MgZnSe (Mg fraction 0.378) (space group F$\bar{4}$3m), randomly substituted solid solution
functional: HSE06 hybrid DFT
calculated band gap: 2.85 eV

GdAl0.125Ga0.875O3 (space group Pnma), random alloy
functional: HSE06 hybrid DFT
calculated band gap: 5.91 eV

Cu$_{0.875}$Ag$_{0.125}$GaSe$_{2}$ (space group I$\bar{4}$2d), randomly substituted solid solution
functional: HSE06 hybrid DFT
calculated band gap: 1.33 eV

MgTa1.286Bi0.714O6 (space group P42/mnm), random alloy
functional: HSE06 hybrid DFT
calculated band gap: 2.64 eV

VAs (space group Cmcm)
functional: r2SCAN meta-GGA
calculated band gap: 0.00 eV
observed: VAs (Pnma): band gap = 0 eV (metallic, no gap)

cubic ZnMn$_{2}$S$_{4}$ (space group Fd$\bar{3}$m)
functional: r2SCAN meta-GGA
calculated band gap: 0.00 eV

LaSbP (P fraction 0.244) (space group Fm$\bar{3}$m), randomly substituted solid solution
functional: HSE06 hybrid DFT
calculated band gap: 0.00 eV

CaLaRh (space group R-3m)
functional: r2SCAN+rVV10
calculated band gap: 0.00 eV

tetragonal Sr$_{2}$GaSbO$_{6}$ (space group I4/m)
functional: r2SCAN meta-GGA
calculated band gap: 2.25 eV
observed: band gap = 3.83 eV (B-site ordered tetragonal double perovskite, powder, 300 K, diffuse reflectance)

Zn(Ta$_{0.25}$Sb$_{0.75}$)$_{2}$O$_{6}$ (space group P4$_{2}$/mnm), randomly substituted solid solution
functional: HSE06 hybrid DFT
calculated band gap: 3.40 eV

YTi$_{0.5}$Al$_{0.5}$O$_{3}$ (space group Pnma), randomly substituted solid solution
functional: HSE06 hybrid DFT
calculated band gap: 2.29 eV

InAlSb (In fraction 0.889) (space group F$\bar{4}$3m), randomly substituted solid solution
functional: HSE06 hybrid DFT
calculated band gap: 0.57 eV

trigonal MnPS$_{3}$ (space group P$\bar{3}$1m)
functional: r2SCAN+rVV10
calculated band gap: 1.92 eV
observed: MnPS3 (monoclinic, C2/m): optical gap = 3.0 eV

orthorhombic BaSr$_{2}$FeO$_{5}$ (space group Immm)
functional: r2SCAN meta-GGA
calculated band gap: 0.06 eV

Ni$_{0.25}$Mg$_{0.75}$MoO$_{4}$ (space group P2/c), randomly substituted solid solution
functional: HSE06 hybrid DFT
calculated band gap: 3.64 eV

Sr2V0.125Ti0.875O4 (space group I4/mmm), random alloy
functional: HSE06 hybrid DFT
calculated band gap: 2.86 eV

triclinic C$_{8}$H$_{8}$O$_{4}$Zn (space group P$\bar{1}$)
functional: r2SCAN+rVV10
calculated band gap: 4.68 eV

Bi$_{0.75}$Sb$_{0.25}$O$_{2}$ (space group C2/c), randomly substituted solid solution
functional: HSE06 hybrid DFT
calculated band gap: 2.04 eV

monoclinic NbS$_{4}$ (space group C2/c)
functional: r2SCAN+rVV10
calculated band gap: 1.09 eV

Cu$_{2}$ZnSn$_{0.625}$Ge$_{0.375}$S$_{4}$ (space group I$\bar{4}$), randomly substituted solid solution
functional: HSE06 hybrid DFT
calculated band gap: 1.49 eV

Cu2HgGe0.4Sn0.6S4 (space group I-42m), random alloy
functional: HSE06 hybrid DFT
calculated band gap: 0.84 eV

LaTi$_{0.5}$Pd$_{0.5}$O$_{3}$ (space group Pnma), randomly substituted solid solution
functional: HSE06 hybrid DFT
calculated band gap: 2.19 eV

ZnSn$_{0.25}$Si$_{0.75}$P$_{2}$ (space group I$\bar{4}$2d), randomly substituted solid solution
functional: HSE06 hybrid DFT
calculated band gap: 1.98 eV

triclinic C$_{14}$H$_{22}$Cd$_{2}$N$_{6}$O$_{12}$ (space group P$\bar{1}$)
functional: r2SCAN+rVV10
calculated band gap: 3.70 eV